r2SCAN meta-GGA predicts that Sn4GeS5 (R-3m) has a shear modulus (Hill average) of 35.98 GPa, a Young's modulus (Hill average) of 89.99 GPa, an elastic constant C11 of 104.5 GPa, an elastic constant C12 of 29.40 GPa, an elastic constant C13 of 45.17 GPa and an elastic constant C33 of 92.56 GPa.
r2SCAN meta-GGA predicts that ordered In0.8Ga0.2Sb (No. 44) (under biaxial strain of +1.2% in the (001) plane) has an energy relative to the unstrained cell of 1.883 meV/atom and a mean in-plane stress, positive in tension of 0.740 GPa.
r2SCAN meta-GGA predicts that Zn4InGaO7 (P63/mmc) has a calculated smallest direct gap of 1.538 eV.
DFT (PBEsol) gives Tl3TaS4 (No. 217) a calculated band gap of 2.4 eV. When it is measured, the optical gap is 2.6 eV (optical transmittance edge).
r2SCAN+rVV10 gives SrGe2P2 (No. 12) a volume of 22 Å³/atom.
r2SCAN+rVV10 predicts that Sc6InN7 (No. 148) has a mean electron mass of 0.38 m_e.
r2SCAN50 predicts that LaGaSe2 (R-3m) has a calculated smallest direct gap of 4.304 eV.
r2SCAN meta-GGA predicts that Pb3Hg2Se3Te2 (No. 8) (same cell size and shape as Cd3Hg2Se3Te2) (remark: without LO-TO splitting) has a top optical phonon of 185 cm-1.
DFT (PBEsol) predicts that KYS2 (P-3m1) (on the lattice of KBiS2) has a calculated band gap of 2.4 eV. As measured, KYS2 (R-3m) has a band gap of 4.01 eV (doped, band edge in photoluminescence excitation).
r2SCAN meta-GGA gives rhombohedral trinickel carbide (under biaxial strain of -1.2% in the (0001) plane) a volume of 9 Å³/atom.
PET-MAD-S 1.6 (machine-learned potential) gives δ1-molybdenum mononitride (shear strain of +1.5% between the [1-100] and [11-20] directions) (remark: without LO-TO splitting) a top optical phonon of 400 cm-1.
MACE-MPA-0 (machine-learned potential) predicts that Mg3ScAg4 (P4/mmm) has a lowest optical phonon at the zone centre (negative if imaginary) of 52.96 cm⁻¹.
vdW-DF-C09 predicts that cubic cadmium peroxide (No. 205) has a calculated smallest direct gap of 1.355 eV.
mTASK predicts that Hg2PdCu3 (P-3m1) has a density of states within about 0.2 eV of the Fermi level of 0.291 states/eV per atom.
r2SCAN-L gives orthorhombic CsPbBr3 (Pnma) (remark: doubtful: it includes the strain energy of another functional's geometry) an energy of formation of -1.6 eV/atom.
r2SCAN meta-GGA predicts that MgAgI3 (No. 148) has a static permittivity of 7.
r2SCAN meta-GGA gives La2NbAsO8 (I-4m2) (+2% biaxial strain in the (100) plane, other dimensions held) a lowest optical phonon at the zone centre (negative if imaginary) of 98.23 cm⁻¹, a mean electronic relative permittivity of 3.533 and a long-wavelength refractive index (mean over directions) of 1.880.
PET-MAD-S 1.6 (machine-learned potential) gives Ag3Sn (No. 25) a volume of 19 Å³/atom. Measurements on Ag3Sn (Pmmn) find a volume of 18.49 Å³/atom (diffraction).
DFT (PBEsol) predicts that Na3VO4 (trisodium orthovanadate) (No. 215) has an energy of formation of -2.2 eV/atom. Measurements on Na3VO4 (phase not stated) find a formation enthalpy of -1756 kJ/mol, or -2.275 eV/atom (hexagonal).
r2SCAN meta-GGA predicts that baddeleyite-type NbNO (under biaxial strain of +0.5% in the (010) plane) has a static permittivity of 30.
HSE12s predicts that CoPt3 (No. 221) (shear strain of +3.6% between the [110] and [001] directions) (remark: without LO-TO splitting) has a top optical phonon of 209 cm-1.
DFT (PBEsol) predicts that CaSnPbTe3 (No. 44) has a volume of 32 Å³/atom.
DFT (PBEsol) gives Al3P2As (No. 21) (remark: without LO-TO splitting) a top optical phonon of 436 cm-1.
r2SCAN+rVV10 gives NiCoGa2 (No. 123) a density of states within about 0.2 eV of the Fermi level of 0.412 states/eV per atom and a mean Fermi velocity of 4.789 10⁵ m/s.
WC gives CaCdAl4 (No. 216) a density of states within about 0.2 eV of the Fermi level of 0.496 states/eV per atom.
BEEF-vdW gives W2IrRh (No. 65) (remark: doubtful) a mean Fermi velocity of 6.596 10⁵ m/s.
SCAN+rVV10 gives VMnIn (I4mm) a density of states within about 0.2 eV of the Fermi level of 0.920 states/eV per atom and a mean Fermi velocity of 2.553 10⁵ m/s.
vdW-DF gives CaSc2Ni3 (No. 123) a density of states within about 0.2 eV of the Fermi level of 0.704 states/eV per atom.
PET-OMat-S (machine-learned potential) predicts that Mg6HfO8 (No. 225) (remark: without LO-TO splitting) has a top optical phonon of 671 cm-1.
HSE12s predicts that Rb2AgRhH6 (No. 164) has a calculated band gap of 3.4 eV.
r2SCAN+D3(BJ)-ATM predicts that Rh2PdZn3 (No. 123) (P = 4 GPa) has a volume of 13 Å³/atom.
LDA+U predicts that Ba3InO (No. 221) has a density of states within about 0.2 eV of the Fermi level of 0.902 states/eV per atom, a shear modulus (Hill average) of 18.60 GPa, a Young's modulus (Hill average) of 48.46 GPa, an elastic constant C11 of 66.10 GPa, an elastic constant C12 of 28.38 GPa and an elastic constant C44 of 18.43 GPa.